Computed values

Cu<sub>6</sub>GaBi in #187, (0001) in-plane biaxial strain of +1%
functional: RPBE
density of states within about 0.2 eV of the Fermi level: 0.305 states/eV per atom

Ta<sub>2</sub>WRu in #123
functional: GGA-PBEsol
remark: without LO-TO splitting
top optical phonon: 209 cm⁻¹

Ga<sub>3</sub>AlN<sub>4</sub> in #6, -2.25% biaxial strain in (001), no Poisson relaxation
functional: PET-OMAD-S (machine-learned potential)
energy relative to the unstrained cell: 16.46 meV/atom
mean in-plane stress, positive in tension: -10.99 GPa

Sn<sub>2</sub>Cd<sub>2</sub>P<sub>2</sub>IBr, nanosheet
functional: DFT-LDA
remark: doubtful
ionization potential: 5.5 eV

tetragonal barium titanium oxide, +2.4% strain applied along the [110] axis
functional: GGA-PBEsol
lattice constant a: 4.012 Å
lattice constant c: 4.016 Å
density: 5.993 g/cm³
mean distance to the nearest neighbour: 2.102 Å
shortest distance from Ba to its first shell of neighbours: 2.796 Å
longest distance from Ba to its first shell of neighbours: 2.881 Å
observed: unstrained BaTiO3 (tetragonal, P4mm): a = 3.995, c = 4.034 Å (phase stable 278-393 K), density = 6000 kg/m³

andalusite (Al<sub>2</sub>SiO<sub>5</sub>)
functional: HSE06@PBE
calculated band gap: 6.8 eV
observed: band gap = 9.2 eV (andalusite, 300 K, normal-incidence specular reflectance)

Sr3MgPtO6 in R-3c
functional: PET-OMat-S (machine-learned potential)
volume: 14 Å³ per atom
observed: volume = 13.56 Å³/atom (293 K, diffraction)

TiNbAlC in #187, (0001) in-plane biaxial strain of +1.6%
functional: PET-OMAD-S (machine-learned potential)
volume: 14 Å³ per atom

FePtPdNi in Pmmm, +1.5% biaxial strain in the (010) plane
functional: PET-OMat-S (machine-learned potential)
volume: 14 Å³ per atom

YAlO3 in Imma, -2.25% uniaxial strain along [100], other dimensions held
functional: GGA-PBEsol
mean electron mass: 0.79 electron masses

CoSnSb2 in R3m
functional: GGA-PBEsol
remark: without LO-TO splitting
top optical phonon: 258 cm⁻¹

BaSc<sub>2</sub>TiO<sub>6</sub> in #44
functional: rigid-ion Morse (force field)
bulk modulus: 137 GPa

Ni in Fm-3m
functional: revPBE
elastic constant C12: 144.3 GPa
elastic constant C44: 121.9 GPa
largest spin moment on one atom: 0.649 μB
Poisson's ratio (Hill average): 0.289
longitudinal speed of sound in a polycrystal: 5.857 km/s
transverse speed of sound in a polycrystal: 3.191 km/s
observed: C12 = 147 GPa (fcc, single crystal), C44 = 125 GPa (single crystal, 300 K), ordered moment = 0.62 μB (for Ni, neutron scattering), Poisson's ratio = 0.31 (polycrystal, 295 K), longitudinal speed of sound = 5630 m/s, or 5.63 km/s (from measured elastic properties), transverse speed of sound = 3000 m/s (298 K)

LiCdPtSn in #216
functional: r²SCAN
elastic constant C44: 55.71 GPa
Poisson's ratio (Hill average): 0.363

Ga<sub>3</sub>Al<sub>3</sub>P<sub>4</sub>As<sub>2</sub> in #25, -1% strain applied along the [010] axis
functional: GGA-PBE
energy relative to the unstrained cell: 0.788 meV/atom
uniaxial stress, positive in tension: -1.211 GPa

In2GaAl2Sb5 in R3m, +1% uniaxial strain along [1-100]
functional: PET-MAD-S 1.6 (machine-learned potential)
volume: 32 Å³ per atom